Task: estimate the r²SCAN result for a neutral vacant oxygen site (3-fold site) in SrSiV₂O₈ [P-3] (36 atoms/cell).
Answer: calculated widest gap in the density of states around E_F 2.060 eV and calculated HOMO-LUMO gap 0.663 eV

Q: What does B1WC give for ordered In₀.₅Al₀.₅P₀.₅As₀.₅ [Pmm2]?
A: The calculated widest gap in the density of states around E_F is 1.843 eV and the calculated HOMO-LUMO gap is 1.843 eV.

Q: What does r²SCAN+SOC give for ordered In₀.₄Al₀.₆P₀.₂As₀.₈ [P1]?
A: The calculated widest gap in the density of states around E_F is 1.516 eV and the calculated HOMO-LUMO gap is 1.516 eV.

Q: What does HSE give for a neutral vacant antimony site in ordered AlP₀.₈Sb₀.₂ [I-4] (40 atoms/cell)?
A: The calculated widest gap in the density of states around E_F is 0.958 eV, the calculated HOMO-LUMO gap is 0.730 eV, the M_tot per cell is 1 μB and the maximum spin magnetic moment on a single atom is 0.059 μB.

Q: What does HISS give for SO₃ [P2₁/c]?
A: The calculated widest gap in the density of states around E_F is 8.661 eV and the calculated HOMO-LUMO gap is 8.661 eV.

Q: What does optPBE-vdW give for Cu substituting for Mn in MnAlF5 [Cmcm] (1 in 6) (remark: doubtful: the moment doesn't fit the electron count, so bands are partly filled on this k-mesh)?
A: The calculated widest gap in the density of states around E_F is 2.324 eV and the calculated HOMO-LUMO gap is 0.000 eV.

Task: estimate the DD-r²SCANH result for BaTl2Cr2O8 [R-3m].
Answer: calculated widest gap in the density of states around E_F 4.340 eV and calculated HOMO-LUMO gap 4.340 eV

Q: What does HSE give for titanium substituting for scandium in Ra₂ScSbO₆ [Fm-3m] (1-in-4 replacement)?
A: The calculated widest gap in the density of states around E_F is 3.892 eV and the calculated HOMO-LUMO gap is 0.000 eV.

Q: What does GGA-PBEsol give for Zn2InAl3O8 [R-3m]?
A: The calculated widest gap in the density of states around E_F is 2.768 eV and the calculated HOMO-LUMO gap is 2.768 eV.

Q: What does HSE give for neutral antisite zirconium on the vanadium sublattice in ZrVO₄F [C2/m] (28 atoms/cell) (remark: doubtful)?
A: The calculated widest gap in the density of states around E_F is 2.256 eV.

Task: estimate the evGW0@PBEsol result for Sc substituting for Y in YPb2SbO6 [C2/m] (1 in 4).
Answer: calculated widest gap in the density of states around E_F 3.129 eV and calculated HOMO-LUMO gap 3.129 eV

Q: What does DD-PBE0 give for KPbF₂Br [C2/c]?
A: The calculated widest gap in the density of states around E_F is 6.404 eV and the calculated HOMO-LUMO gap is 6.404 eV.

Task: estimate the HSE06+D3(BJ) result for mercury substituting for indium (site 5 of 5) in ordered In₀.₆₂₅Ga₀.₃₇₅Te₀.₁₂₅Se₀.₈₇₅ [P3m1] (1-in-15 replacement) (remark: doubtful).
Answer: calculated widest gap in the density of states around E_F 0.872 eV

Task: estimate the HSEsol result for sulfur substituting for selenium (site 1 of 3) in a sheet of GaSe (1-in-18 replacement).
Answer: calculated widest gap in the density of states around E_F 2.693 eV and calculated HOMO-LUMO gap 2.693 eV

Q: What does HSE give for titanium substituting for cadmium in CdIn₂O₄ [I4₁/amd] (1-in-4 replacement)?
A: The calculated widest gap in the density of states around E_F is 2.204 eV and the calculated HOMO-LUMO gap is 0.000 eV.

Task: estimate the HSE result for CsRb₂YI₆ [R3].
Answer: calculated widest gap in the density of states around E_F 4.703 eV and calculated HOMO-LUMO gap 4.703 eV

Task: estimate the HSE result for tellurium substituting for phosphorus in Ga₃N₂P [Imm2] (1-in-5 replacement).
Answer: calculated widest gap in the density of states around E_F 0.600 eV and calculated HOMO-LUMO gap 0.000 eV

Task: estimate the HSE result for sodium substituting for potassium in KInP [C2/m] (1-in-12 replacement).
Answer: calculated widest gap in the density of states around E_F 1.106 eV and calculated HOMO-LUMO gap 1.106 eV

Task: estimate the r²SCAN+SOC result for Al6Ge5 [R-3c].
Answer: calculated widest gap in the density of states around E_F 0.628 eV and calculated HOMO-LUMO gap 0.628 eV

Task: estimate the HSE result for a neutral Cd-on-Te antisite in Cd3S2Te [P3m1] (24-atom cell) (remark: doubtful).
Answer: calculated widest gap in the density of states around E_F 0.587 eV and M_tot per cell 0.000 μB

Measurements on undoped Mg2SiO4 (forsterite, olivine, Pnma) find a band gap of 8.8 eV (approximate).
Q: What does HISS give for tellurium substituting for silicon in Mg₂SiO₄ [Cmc2₁] (1-in-10 replacement)?
A: The calculated widest gap in the density of states around E_F is 5.521 eV and the calculated HOMO-LUMO gap is 5.521 eV.

Q: What does HSE give for Sb substituting for Pb (site 1 of 2) in Pb3SnSe4 [Pmn21] (1 in 12)?
A: The calculated widest gap in the density of states around E_F is 0.280 eV and the calculated HOMO-LUMO gap is 0.000 eV.

Task: estimate the optPBE-vdW result for magnesium substituting for thallium in TlGeI₃ [Pnma] (1-in-8 replacement).
Answer: calculated widest gap in the density of states around E_F 1.936 eV and calculated HOMO-LUMO gap 0.000 eV

Task: estimate the LC-ωPBE result for bromine substituting for sulfur in YTlSSe [P6₃mc] (1-in-8 replacement) (remark: doubtful).
Answer: calculated widest gap in the density of states around E_F 4.160 eV

Q: What does HSE give for a neutral vacant indium site in ordered YIn₀.₅Al₀.₅N₂ [Pm] (32 atoms/cell) (remark: doubtful)?
A: The calculated widest gap in the density of states around E_F is 0.958 eV.

Task: estimate the DD-r²SCANH result for a neutral Ru vacancy in Rb3NaRu2O8 [P-3m1] (42-atom cell) (remark: doubtful).
Answer: calculated widest gap in the density of states around E_F 4.454 eV, calculated HOMO-LUMO gap 4.454 eV, M_tot per cell 8 μB and maximum spin magnetic moment on a single atom 1.514 μB

Task: estimate the SCAN0 result for zirconium substituting for scandium (site 1 of 2) in MgSc₂GeO₆ [R3] (1-in-14 replacement).
Answer: calculated widest gap in the density of states around E_F 5.444 eV, M_tot per cell 1 μB and maximum spin magnetic moment on a single atom 0.584 μB

Task: estimate the r²SCAN+D3(BJ) result for a neutral lithium interstitial defect in FrAsTeO₆ [P312] (27 atoms/cell).
Answer: calculated widest gap in the density of states around E_F 3.154 eV and calculated HOMO-LUMO gap 0.000 eV

Q: What does r²SCAN give for InGa₆P₇ [P1]?
A: The calculated widest gap in the density of states around E_F is 1.888 eV and the calculated HOMO-LUMO gap is 1.888 eV.

As measured, CuC4NH3I (P-1) has a band gap of 2.28 eV (powder, diffuse reflectance).
Task: estimate the HSE06+D3(BJ) result for CuC4NH3I [P-1].
Answer: calculated widest gap in the density of states around E_F 1.888 eV and calculated HOMO-LUMO gap 1.888 eV

Task: estimate the TASK result for a neutral vacant selenium site (site 1 of 4) in Mg₃Al₂Se₆ [R3] (33 atoms/cell).
Answer: calculated widest gap in the density of states around E_F 3.483 eV and calculated HOMO-LUMO gap 3.483 eV

Task: estimate the HSE result for chlorine substituting for sulfur (site 5 of 6) in ordered ZnS₀.₇₅Te₀.₂₅ [Cm] (1-in-12 replacement).
Answer: calculated widest gap in the density of states around E_F 1.685 eV and calculated HOMO-LUMO gap 0.000 eV